Al2ZnB6 (P6/mmm) was studied in DFT-PBEsol, where its calculated bandgap energy equals 0.00 eV. Within DFT-PBEsol, In3Hg2Na3Te8 (P-4) (remark: without LO-TO splitting) is found to have a highest optical phonon frequency at Γ of 180 cm-1. AlGaLa (P-6m2) was studied in WC, where its lowest optical phonon frequency at Γ (imaginary shown as negative) equals 73.41 cm-1. cubic potassium tantalate (strained +3.6% in shear between [001] and [110]) was studied in rev-vdW-DF2 (remark: without LO-TO splitting), where its highest optical phonon frequency at Γ equals 546 cm-1. Experimentally, unstrained KTaO3 (Pm-3m) has a highest zone-centre phonon of 546 cm⁻¹ (single crystal, 300 K, hyper-Raman scattering).